Calculated properties

According to MEAM (force field), Cu (Fm-3m) has a bulk modulus of 142 GPa. Experimentally, it has a bulk modulus of 140 GPa (fcc).
According to DFT (PBEsol), YNb (P-6m2) has a bulk modulus of 87 GPa.
According to DFT (PBEsol), δ-VN (same cell size and shape as TiN) (remark: doubtful: the cell's symmetry or starting geometry may have kept it from a lower structure) has a bulk modulus of 224 GPa. As measured, VN (Fm-3m) has a bulk modulus of 267.7 GPa (film, from elastic constants measured by line-focus acoustic microscopy).
According to MACE-MPA-0 (machine-learned potential), rock-salt AlP (Fm-3m, #225) has a bulk modulus of 96 GPa. When AlP (F-43m) is measured, the bulk modulus is 95 GPa.
At the PET-MAD-S 1.6 (machine-learned potential) level, SnCuPF (P4/mmm, #123) shows a bulk modulus of 73 GPa.
At the DFT (PBEsol) level, BaHgO<sub>2</sub> (barium mercury oxide) (R-3m, #166) shows a bulk modulus of 52 GPa.
At the PET-OMAD-S (machine-learned potential) level, Al<sub>3</sub>Ga<sub>3</sub>WO<sub>12</sub> (aluminum gallium tungsten oxide) (R3, #146) shows a bulk modulus of 213 GPa.
According to r2SCAN meta-GGA, SiGe (P-6m2, #187) has a bulk modulus of 86 GPa.
According to PBE+U+D3(BJ), WMoO<sub>4</sub> (tungsten molybdenum oxide) (P-6m2, #187) has a bulk modulus of 105 GPa.
At the PET-OMat-S (machine-learned potential) level, Mg<sub>6</sub>S<sub>3</sub>SeTe<sub>2</sub> (P3m1, #156) shows a bulk modulus of 43 GPa.
At the PET-OMat-S+D3(BJ) (machine-learned potential) level, SnBi<sub>2</sub>Sb<sub>2</sub>Te<sub>7</sub> (P-3m1, #164) shows a bulk modulus of 35 GPa.
At the PET-MAD-S 1.6 (machine-learned potential) level, TlNaTiF<sub>6</sub> (thallium sodium titanium fluoride) (F-43m, #216) shows a bulk modulus of 33 GPa.
At the DFT (PBE) level, SrCdF<sub>4</sub> (strontium cadmium fluoride) (R-3m, #166) shows a bulk modulus of 79 GPa.
At the PET-OMAD-S (machine-learned potential) level, Ta<sub>2</sub>S<sub>5</sub> (tantalum sulfide) (C2/m, #12) (remark: doubtful: it relaxed to a cell whose proportions differ from the given one's by over 8%) shows a bulk modulus of 73 GPa.
At the MACE-MPA-0 (machine-learned potential) level, C (Fd-3m) shows a bulk modulus of 359 GPa. In the lab, it shows a bulk modulus of 460 GPa (diamond).
According to MACE-MPA-0 (machine-learned potential), CuFe<sub>5</sub>Pt<sub>2</sub> intermetallic (Cmmm, #65) has a bulk modulus of 172 GPa.